[GGA-PBEsol] YGaN2 (P3m1), -0.75% biaxial strain in the (11-20) plane: lattice constant a = 3.507 Å, lattice constant c = 5.409 Å, density = 5.338 g/cm³, mean distance to the nearest neighbour = 2.012 Å, shortest distance from N to its first shell of neighbours = 1.911 Å, longest distance from N to its first shell of neighbours = 2.303 Å
[GGA-PBEsol] RhRu (P-3m1): lattice constant a = 2.692 Å, lattice constant c = 8.559 Å, density = 12.61 g/cm³, mean distance to the nearest neighbour = 2.612 Å
[GGA-PBEsol] delafossite CuInO2: lattice constant a = 3.310 Å, lattice constant c = 17.31 Å, density = 6.381 g/cm³, mean distance to the nearest neighbour = 1.915 Å, mean distance from In to its 6 nearest neighbours = 2.185 Å [measured: a = 3.29, c = 17.39 Å (3-layer polytype, powder)]
[GGA-PBEsol] Al3Ru2 (I4/mmm): lattice constant a = 3.075 Å, lattice constant c = 14.24 Å, density = 6.983 g/cm³, mean distance to the nearest neighbour = 2.536 Å
[GGA-PBEsol] nickeline (NiAs) (P63/mmc), +1.5% uniaxial strain along [0001]: lattice constant a = 3.582 Å, lattice constant c = 5.016 Å, density = 7.961 g/cm³, mean distance to the nearest neighbour = 2.419 Å, shortest distance from Ni to its first shell of neighbours = 2.419 Å, longest distance from Ni to its first shell of neighbours = 2.508 Å [measured: unstrained NiAs (niccolite, P63/mmc): a = 3.609, c = 5.019 Å; unstrained NiAs (nickeline, P63/mmc): density = 7.78 g/cm³ (specific gravity)]
[GGA-PBEsol] Al2AsSb (P-4m2), biaxial ε_∥ = -0.75%, (001) plane: lattice constant a = 4.153 Å, lattice constant c = 5.962 Å, density = 4.048 g/cm³, mean distance to the nearest neighbour = 2.525 Å, shortest distance from As to its first shell of neighbours = 2.493 Å, longest distance from As to its first shell of neighbours = 2.493 Å
[GGA-PBEsol] cubic perovskite Rh3YB: lattice constant a = 4.149 Å, density = 9.494 g/cm³, mean distance to the nearest neighbour = 2.247 Å [measured: a = 4.165 Å (300 K, powder X-ray diffraction)]
[GGA-PBEsol] Al2PSb (P-4m2): lattice constant a = 4.107 Å, lattice constant c = 5.824 Å, density = 3.494 g/cm³, mean distance to the nearest neighbour = 2.473 Å, shortest distance from Al to its first shell of neighbours = 2.425 Å, longest distance from Al to its first shell of neighbours = 2.617 Å
[GGA-PBEsol] NiB (Cmcm), -2.4% biaxial strain in the (100) plane: lattice constant a = 2.977 Å, lattice constant b = 7.127 Å, lattice constant c = 2.897 Å, density = 7.513 g/cm³, mean distance to the nearest neighbour = 1.889 Å, shortest distance from B to its first shell of neighbours = 1.752 Å [measured: NiB (Cmcm): a = 2.925, b = 7.396, c = 2.966 Å (diffraction, on the paper's own axes); unstrained NiB (CrB type, Cmcm): density = 7.13 g/cm³]
[GGA-PBEsol] L11 CuPt (R-3m), external pressure of 20 GPa: lattice constant a = 2.644 Å, lattice constant c = 12.35 Å, density = 17.23 g/cm³, mean distance to the nearest neighbour = 2.563 Å, shortest distance from Pt to its first shell of neighbours = 2.563 Å, longest distance from Pt to its first shell of neighbours = 2.644 Å [measured: CuPt (hongshiite, R-3m) at ambient pressure: density = 15.63 g/cm³; CuPt (L1_1 (rhombohedral, ordered), R-3m) at ambient pressure: a = 2.7, c = 12.9 Å]
[GGA-PBEsol] NbTa2CN2 (P3m1): lattice constant a = 2.959 Å, lattice constant c = 8.568 Å, density = 12.64 g/cm³, mean distance to the nearest neighbour = 2.210 Å
[GGA-PBEsol] zincblende zinc(II) oxide, biaxial ε_∥ = +3%, (111) plane: lattice constant a = 4.603 Å, density = 5.553 g/cm³, mean distance to the nearest neighbour = 1.985 Å, shortest distance from Zn to its first shell of neighbours = 1.985 Å, longest distance from Zn to its first shell of neighbours = 1.998 Å, strain normal to the (111) plane = -2.646 % [measured: unstrained ZnO (zinc-blende, F-43m): a = 4.47 Å; unstrained ZnO (zincite, P63mc): density = 5.6 g/cm³ (synthetic)]